Calculated properties

We ran DD-r²SCANH on LiSiBO4 in No. 20 and found that its calculated band-gap energy is 10.82 eV.

We ran DD-r²SCANH on calcium ferrite-type CaAl2O4 in No. 62 and found that its calculated band-gap energy is 8.44 eV.

We ran HSE06 on BaSbO2Cl in No. 129 and found that its calculated band-gap energy is 1.80 eV.

When gold in No. 194 is calculated with r2SCAN, the calculated band-gap energy is 0.00 eV. In the lab, Au (Fm-3m) shows a band gap of 0 eV (a metal, no gap).

When thallium cadmium chloride in No. 62 is calculated with DD-r²SCANH with spin-orbit coupling, the calculated band-gap energy is 4.70 eV.

When CaYCuI6 in No. 149 is calculated with DD-r²SCANH with spin-orbit coupling, the calculated band-gap energy is 3.79 eV.

When Cs2PbB6O12 in No. 148 is calculated with HSE06, the calculated band-gap energy is 4.79 eV.

We ran r²SCAN+rVV10 on Zr4P5Se3 in No. 99 and found that its calculated band-gap energy is 0.00 eV.

When ordered CuIn0.4Al0.6O2 in No. 2 is calculated with HSE06, the calculated band-gap energy is 2.62 eV.

We ran HSE06 on Na2ZrBr6 in R-3 and found that its calculated band-gap energy is 3.84 eV.

We ran DD-r²SCANH with spin-orbit coupling on sodium hexafluoroantimonate(V) in No. 225 and found that its calculated band-gap energy is 13.09 eV.

When NaCu2Se2 in No. 139 is calculated with PBE, the calculated band-gap energy is 0.00 eV.

We ran PBE on SrAu3Ge in No. 129 and found that its calculated band-gap energy is 0.00 eV.

We ran r2SCAN on Th4C3N in No. 221 and found that its calculated band-gap energy is 0.00 eV.

We ran HSE06 on layered perovskite KLaTiO4 and found that its calculated band-gap energy is 4.12 eV. As measured, it has a band gap of 4.09 eV (powder).

When Li3VS4 in No. 215 is calculated with HSE06, the calculated band-gap energy is 2.98 eV.

When Ba3P4 in No. 43 is calculated with HSE06, the calculated band-gap energy is 1.09 eV.

We ran HSE06 on La2ZnO4 in No. 64 and found that its calculated band-gap energy is 3.29 eV.

We ran r2SCAN on beta-lutetium borate and found that its calculated band-gap energy is 5.75 eV.

When DyMo2Ga4 in I4/mmm is calculated with r2SCAN (remark: 4f levels left out), the calculated band-gap energy is 0.00 eV.

When KCuO in No. 139 is calculated with HSE06, the calculated band-gap energy is 2.93 eV.

We ran HSE06 on K2SnTeO6 in No. 146 and found that its calculated band-gap energy is 4.39 eV.

We ran HSE06 on ordered Na0.25Li0.75H in No. 221 and found that its calculated band-gap energy is 4.47 eV.

We ran HSE06 on Y2TeS2 in No. 15 and found that its calculated band-gap energy is 2.29 eV.

We ran HSE06 on Ba2P2Se6 in P21/c and found that its calculated band-gap energy is 3.13 eV.

When ZnBeS2 in No. 122 is calculated with DD-RSH-CAM with spin-orbit coupling, the calculated band-gap energy is 4.71 eV.

We ran r²SCAN+rVV10 on ordered Ga0.375Al0.625 in No. 229 and found that its calculated band-gap energy is 0.00 eV.

We ran HSE06 on Li2HfI6 in No. 148 and found that its calculated band-gap energy is 3.03 eV.

We ran HSE06+D3 on YSI in R-3m and found that its calculated band-gap energy is 3.29 eV.

When KInCl2 in No. 63 is calculated with r²SCAN+rVV10, the calculated band-gap energy is 1.57 eV.

When CePtGa2 in No. 63 is calculated with r2SCAN, the calculated band-gap energy is 0.00 eV.

When CsLuO2 in No. 33 is calculated with HSE06, the calculated band-gap energy is 4.62 eV.